Calculated properties

In the lab, TiO2 (P42/mnm) shows a volume of 10.41 Å³/atom (diffraction).
Q: What does LAK give for columbite titanium(IV) oxide?
A: The atomic volume is 10.5 Å³ per atom.

Q: What does r2SCAN give for Cs2AgF5 (space group P4/mmm)?
A: The enthalpy of formation is -2.18 eV/atom.

Q: What does SevenNet-0 (machine-learned potential) give for CoRhPtW (space group Ama2) (1 + 1 superlattice)?
A: The atomic volume is 14.1 Å³ per atom.

Task: estimate the rev-vdW-DF2 result for MoReS2SeTe (space group P3m1) (1 + 1 superlattice).
Answer: calculated band gap Eg 0.00 eV

Task: estimate the PBEsol result for PdNb2 (space group I4/mcm).
Answer: enthalpy of formation -0.09 eV/atom

Task: estimate the EAM (force field) result for MoWAl10 (space group P312) (1 + 1 superlattice).
Answer: B0 69 GPa

Task: estimate the HSE06 result for AmOBr (space group P4/nmm).
Answer: maximum local spin moment 5.971 Bohr magnetons

Q: What does PBEsol give for BaMg2Sb2 (space group I4/mmm)?
A: The median photon energy hν for optical transitions is 2.802 eV.